DFT results

Within OFR2, GaIr2Ni (P4/mmm) is found to have a mean atomic volume of 12.9 A^3/atom. Bi2KMg2Na (P4mm) was studied in r2SCAN, where its mean atomic volume equals 31.5 A^3/atom. tetragonal HfO3Sr was studied in r2SCAN, where its average high-frequency dielectric constant equals 4.084, its polarization-averaged long-wavelength refractive index equals 2.021 and its optical anisotropy Δn (ne − no) equals 0.027. Within OFR2, Mo2S3Se2Te3W2 (Pm) is found to have a direction-averaged hole mass mh (harmonic mean) of 1.179 m0. AsMg2N3 (Cmc2_1) was studied in LDA (remark: doubtful: it includes the strain energy of another functional's geometry), where its formation energy per atom equals -0.85 eV/atom. Within PBEsol, YMoO3 (Pnma) (+2.4% uniaxial strain along [001], other dimensions held) (remark: not the ground state; doubtful) is found to have an energy difference ΔE with respect to the unstrained lattice of 5.988 meV atom⁻¹ and a σ (uniaxial, tension positive) of 6.868 GPa. AuMoPtTa (Pmmm) (at the lattice parameters of TaMoRhPt) was studied in HSE06, where its lowest optical-branch frequency at the BZ center (negative for an imaginary mode) equals 93.82 1/cm. As measured, unstrained BN (hexagonal, AA' stacking, P63/mmc) has a highest zone-centre phonon of 1366 cm⁻¹ (Raman spectroscopy). w-BN (P63mc) (-1% biaxial strain in the (11-20) plane) was studied in r2SCAN (remark: without LO-TO splitting), where its highest phonon wavenumber at q = 0 (without LO–TO splitting) equals 1156 1/cm. NbPd (P4/mmm) was studied in SG4, where its mean atomic volume equals 15.7 A^3/atom. Within HSE06, Sr2AlO4 (I4/mmm) (remark: without LO-TO splitting) is found to have a highest phonon wavenumber at q = 0 (without LO–TO splitting) of 601 1/cm. Within PBEsol, Ni2AuSn2 (P3m1) is found to have a lowest optical-branch frequency at the BZ center (negative for an imaginary mode) of 64.04 1/cm. CsLiSe2Zn (I-4m2) was studied in r2SCAN, where its lowest optical-branch frequency at the BZ center (negative for an imaginary mode) equals 57.46 1/cm, its average high-frequency dielectric constant equals 4.705, its polarization-averaged long-wavelength refractive index equals 2.169 and its optical anisotropy Δn (ne − no) equals -0.155.